Calculated properties

Compound & Space group & Theory & Remark & Formation energy per atom [eV atom⁻¹] & experiment \\
\hline
YCuSe$_{2}$ & P2/m & DFT-r2SCAN & - & -1.4 & - \\
CoSnO$_{2}$ & P6$_{3}$/mmc & BLYP & doubtful: it includes the strain energy of another functional's geometry & -0.9 & - \\
SnGe3S8 & C2 & DFT (LDA) & doubtful: it relaxed to a cell whose proportions differ from the given one's by over 8% & -0.4 & - \\
ordered CuAlSe$_{1.5}$S$_{0.5}$ & C2 & r²SCAN+SOC & - & -0.8 & - \\
Cd$_{2}$HfSnO$_{6}$ & R3 & DFT (LDA) & - & -2.4 & - \\
ordered WSe$_{0.75}$S$_{0.75}$Te$_{0.5}$ & P1 & r²SCAN+D3(BJ) & - & -0.6 & - \\
AlIn$_{2}$As$_{3}$ & P6$_{3}$22 & DFT-PBEsol & - & 0.0 & - \\
Li$_{2}$ZrO$_{3}$ (lithium zirconate) & Cmmm & SevenNet-0+D3(BJ) (machine-learned potential) & - & -2.8 & Li2ZrO3 (C2/c): formation enthalpy -1762 kJ/mol (298 K, Kubaschewski's thermochemical tables) \\